First-principles data

r²SCAN+rVV10 gives CoPtNi2 (#10) (remark: doubtful: it includes the strain energy of another functional's geometry) an E_f of -0.05 eV atom⁻¹.

DFT-PBE predicts that ordered Ga0.5In1.5O3 (#8) has an E_f of -1.54 eV atom⁻¹.

DFT-r2SCAN gives Sn3GePb3 (#8) a density of states within about 0.4 eV of the Fermi energy of 0.169 states/eV per atom.

PW91 gives Ba2AsTaO6 (Fm-3m) an E_f of -2.63 eV atom⁻¹.

DFT-PBEsol predicts that SnGe9 (Imm2) (+1.5% uniaxial strain along [100]) has a calculated E_gap of 0.00 eV. In the lab, Ge0.9Sn0.1 (alloy, Fd-3m) shows a smallest direct gap of 0.53 eV (film, 59 nm, 82 K, photovoltage spectroscopy).

DFT-PBE predicts that NaCl-type BAs has a mass density of 5.794 g/cm3, an average nearest-neighbour interatomic distance of 2.307 Å, a lattice parameter a of 4.615 Å and a shortest interatomic distance involving B of 2.307 Å. In the lab, BAs (F-43m) shows a density of 5.22 g/cm³.

DFT-PBEsol gives SnGeTe2 (Cm) (+1.5% biaxial strain in the (001) plane) a first-shell Te bond distance (max.) of 3.274 Å.

DFT-PBE predicts that Mn8Fe5Ni3 (#123) has a maximum site-projected spin moment of 2.770 μ_B.

DFT-PBEsol gives InScO3 (R-3c) an E_f of -2.51 eV atom⁻¹.

DFT-PBE gives CsCl-type AuMg (+2.4% axial strain in the [001] direction) (remark: without LO-TO splitting) a highest optical phonon frequency at Γ of 189 cm-1.

PET-MAD-S 1.6+D3(BJ) (machine-learned potential) predicts that BiSbS3 (#160) has an E_f of -0.41 eV atom⁻¹.

MACE-MPA-0 (machine-learned potential) predicts that MnAuSb (#129) (remark: not the ground state) has an atomic volume of 22.5 Å³ per atom. In the lab, MnAuSb (F-43m) shows a volume of 21.58 Å³/atom (diffraction).

Stillinger-Weber (force field) predicts that ordered ZnS0.75Te0.25 (#156) has an atomic volume of 22.2 Å³ per atom.

PBE+D3(BJ) gives AuInSSe (#156) an average Fermi velocity of 4.079 10⁵ m/s.

LAK gives NaInO2 (R-3m) a calculated E_gap of 2.88 eV. Experimentally, it has a band gap of 3.9 eV (powder).

PBE+D3(BJ) gives In3GaSe3S (#156) (under biaxial strain of -1.5% in the (0001) plane) an atomic volume of 26.7 Å³ per atom.

DFT-PBE gives scheelite SrWO4 (I41/a) (at 2 GPa) a lattice parameter a of 5.441 Å, a unit-cell parameter c of 11.98 Å, a mass density of 6.283 g/cm3, an average nearest-neighbour interatomic distance of 1.927 Å, a shortest W nearest-neighbour distance of 1.796 Å and a first-shell W bond distance (max.) of 1.796 Å. In experiments on SrWO4 (tetragonal, I41/a) at ambient pressure, a = 5.4 Å and the density is 6.372 g/cm³ (X-ray).

DFT-r2SCAN gives AgCuAu (I4mm) (at 16 GPa) (remark: doubtful) a mean bond length between the Au site and its 10 nearest neighbours of 2.728 Å.

MACE-MPA-0 (machine-learned potential) predicts that SrCeH6 (#166) (remark: without LO-TO splitting) has a highest optical phonon frequency at Γ of 1171 cm-1.

DFT-PBEsol gives ordered Sn0.5Si0.5O2 (#119) an atomic volume of 11.2 Å³ per atom.

PBE+D3(BJ) predicts that B4N3P (#187) has a G_VRH of 59.84 GPa, an aggregate Young's modulus Y (VRH) of 150.8 GPa, an elastic modulus C11 of 615.0 GPa, an elastic modulus C12 of 208.0 GPa and an elastic modulus C13 of -3.19 GPa.

revPBE predicts that Hf2VWMn4 (#166) has a calculated E_gap of 0.00 eV.

revPBE predicts that CrN (#139) (+1% axial strain in the [001] direction) (remark: doubtful) has a density of states within about 0.4 eV of the Fermi energy of 0.520 states/eV per atom.

rigid-ion Morse (force field) predicts that ordered Mg0.5Zn0.5O (#26) has an energy difference ΔE with respect to the Cm ordered configuration of -0.674 meV per atom.

DFT-PBEsol gives Ga4Al2SbPAs4 (C2) (-2% biaxial strain in the (001) plane) a calculated minimum direct band gap of 0.557 eV.

PET-OMat-S+D3(BJ) (machine-learned potential) gives InGaSeTe (#160) a bulk modulus K of 30 GPa.

GW (G0W0@PBE) predicts that ordered GeS0.5Se0.5 (#31) has a calculated E_gap of 1.41 eV. Experimentally, GeS0.5Se0.5 (alloy, Pnma) has a band gap of 1.28 eV (optical absorption).

DFT-PBE gives ordered GaP0.5Sb0.5 (#156) (in the In2PSb lattice) (remark: without LO-TO splitting) a highest optical phonon frequency at Γ of 249 cm-1.

HSE06@PBE gives ordered Ge0.5Si2.5N4 (#6) a calculated E_gap of 5.42 eV.

DFT-PBE predicts that rocksalt TaC (#225) has a lattice parameter a of 4.477 Å, a mass density of 14.28 g/cm3, an average nearest-neighbour interatomic distance of 2.239 Å, a shortest Ta nearest-neighbour distance of 2.239 Å and a first-shell Ta bond distance (max.) of 2.239 Å. Measurements on it find a = 4.455 Å (face-centred cubic) and a density of 14.5 g/cm³ (fcc).

DFT-PBEsol gives an isolated sheet of ordered Mo0.5W0.5S2 (in-plane strain: +3%, biaxial) an average nearest-neighbour interatomic distance of 2.413 Å, a vertical distance between the top and bottom atoms of 3.063 Å, a shortest S nearest-neighbour distance of 2.410 Å and a first-shell S bond distance (max.) of 2.423 Å.

DFT-PBEsol gives TaWCo (#156) (remark: doubtful: it includes the strain energy of another functional's geometry) an E_f of 0.30 eV atom⁻¹.